Within PBEsol, Mg<sub>4</sub>SnGeSi<sub>2</sub>N<sub>8</sub> [P1] is found to have a formation enthalpy of -0.90 eV per atom. Sc2InGaAl2N6 [C2] was studied in PBEsol (remark: doubtful: it includes the strain energy of another functional's geometry), where its formation enthalpy equals -1.03 eV per atom. the iron aluminum indium carbide Fe<sub>6</sub>AlInC<sub>2</sub> [Fm-3m] was studied in PBEsol, where its formation enthalpy equals -0.12 eV per atom. TaTi3Ge2Si6 [C2] was studied in r2SCAN, where its formation enthalpy equals -0.46 eV per atom. Mg<sub>2</sub>SnSiN<sub>4</sub> [I-4] was studied in PBE (remark: doubtful: it includes the strain energy of another functional's geometry), where its formation enthalpy equals -0.81 eV per atom. α-CsPbI3 [Pm-3m] was studied in PBE, where its formation enthalpy equals -1.14 eV per atom. Measurements on CsPbI3 (Pnma) find a formation enthalpy of -538.9 kJ/mol (solution calorimetry in DMSO). the indium gallium aluminum oxide In<sub>2</sub>GaAlO<sub>6</sub> [Cm] was studied in r2SCAN+D4, where its formation enthalpy equals -2.20 eV per atom. Within RPBE, the strontium hafnium tin oxide Sr<sub>2</sub>HfSnO<sub>6</sub> [I4/m] (remark: doubtful: it includes the strain energy of another functional's geometry) is found to have a formation enthalpy of -2.63 eV per atom. Mg4SeSTe2 [Pm] was studied in rSCAN, where its formation enthalpy equals -1.28 eV per atom. niobium-tin [Pm-3m] was studied in PBE+rVV10L (remark: doubtful: it includes the strain energy of another functional's geometry), where its formation enthalpy equals -0.10 eV per atom. Measurements on NbSn0.3333 (alloy, Pm-3n) find a formation enthalpy of -21.59 kJ/mol (298 K, Knudsen effusion mass spectrometry at high temperature). 2H-WTe2 [P63/mmc] was studied in vdW-DF-cx, where its formation enthalpy equals -0.06 eV per atom. In the lab, WTe2 (Pmn21) shows a formation enthalpy of -38 kJ/mol (single crystal, 298.15 K, fluorine combustion calorimetry). Within r2SCAN, CdZnTe2 [P3m1] is found to have a formation enthalpy of -0.54 eV per atom. Within PET-OMat-S+D3(BJ) (machine-learned potential), InAlPAs [R3m] is found to have a formation enthalpy of -0.29 eV per atom. Within PBEsol, Al<sub>3</sub>BNP<sub>3</sub> [Amm2] is found to have a formation enthalpy of -0.58 eV per atom. Ga<sub>2</sub>Al<sub>3</sub>As<sub>4</sub>Sb [R3m] was studied in PBE, where its formation enthalpy equals -0.34 eV per atom. CdGeHf<sub>2</sub>Cl<sub>12</sub> [R-3m] was studied in r2SCAN (remark: doubtful: it includes the strain energy of another functional's geometry), where its formation enthalpy equals -1.67 eV per atom. the manganese titanium niobium phosphide Mn<sub>3</sub>Ti<sub>2</sub>NbP<sub>6</sub> [P-31m] was studied in revTPSS (remark: doubtful: it includes the strain energy of another functional's geometry), where its formation enthalpy equals -0.81 eV per atom. Within PET-MAD-S 1.6 (machine-learned potential), the indium gallium aluminum phosphide InGa<sub>2</sub>AlP<sub>4</sub> [Cm] is found to have a formation enthalpy of -0.51 eV per atom. Within r2SCAN, the Mg-Hg compound MgHg<sub>2</sub> [C2/m] (remark: doubtful: it includes the strain energy of another functional's geometry) is found to have a formation enthalpy of -0.11 eV per atom. In the lab, MgHg2 (I4/mmm) shows a formation enthalpy of -60.5 kJ/mol (298 K, Knudsen effusion mass spectrometry). HfCoNiSi2 [I-4m2] was studied in PBE, where its formation enthalpy equals -0.72 eV per atom. Within PBEsol, LaCo2Ni2Zn [Ama2] is found to have a formation enthalpy of -0.15 eV per atom. NaAuCu<sub>2</sub>Hg<sub>2</sub>I<sub>8</sub> [F222] was studied in PBEsol (remark: doubtful: it includes the strain energy of another functional's geometry), where its formation enthalpy equals -0.49 eV per atom. Within PBE+D3, a two-dimensional crystal of aluminum indium gallium selenide AlIn<sub>3</sub>Ga<sub>2</sub>Se<sub>6</sub> (remark: doubtful: it includes the strain energy of another functional's geometry) is found to have a formation enthalpy of -0.53 eV per atom. Within PBE, the magnesium cadmium selenide Mg<sub>4</sub>CdSe<sub>5</sub> [R3m] is found to have a formation enthalpy of -1.13 eV per atom. the Ti-Ag-Cu compound Ti<sub>4</sub>AgCu [P4/mmm] was studied in optB88-vdW (remark: doubtful: it includes the strain energy of another functional's geometry), where its formation enthalpy equals -0.09 eV per atom. A sheet of In2GaAlSe6 [Cm] (1 layer) was studied in LDA (remark: doubtful: it includes the strain energy of another functional's geometry), where its formation enthalpy equals -0.50 eV per atom. the zirconium titanium silicide ZrTiSi<sub>2</sub> [P2<sub>1</sub>/m] was studied in LDA (remark: doubtful: it includes the strain energy of another functional's geometry), where its formation enthalpy equals -0.89 eV per atom. the indium gallium oxide InGaO<sub>3</sub> [Cm] was studied in PBE+D3(BJ) (remark: doubtful: it includes the strain energy of another functional's geometry), where its formation enthalpy equals -1.61 eV per atom. Within revPBE, In6As2Sb3P [Cm] (remark: doubtful: it includes the strain energy of another functional's geometry) is found to have a formation enthalpy of 0.01 eV per atom. ScAlO3 [C2/m] was studied in PBEsol, where its formation enthalpy equals -3.36 eV per atom. the Co-Pt-Cu compound CoPt<sub>3</sub>Cu<sub>2</sub> [P3m1] was studied in r2SCAN (remark: doubtful: it includes the strain energy of another functional's geometry), where its formation enthalpy equals -0.08 eV per atom. the niobium molybdenum iridium silicide NbMoIr<sub>2</sub>Si<sub>2</sub> [Pmc2<sub>1</sub>] was studied in PBE (remark: doubtful), where its formation enthalpy equals -0.69 eV per atom.